FeBC (P6$_3$mc), -0.5% biaxial strain in the (11-20) plane; GGA-PBE; volume per atom 7.9 Å^3/atom
ordered Cd$_{0.25}$Zn$_{0.75}$O (P3m1); AM05; volume per atom 12.7 Å^3/atom
NaCuO (I4/mmm); LDA+U; volume per atom 14.2 Å^3/atom [measured: volume = 15.27 Å³/atom (diffraction)]
AlInO$_3$ (R3c), -3% uniaxial strain along [11-20]; DFT-LDA; volume per atom 9.8 Å^3/atom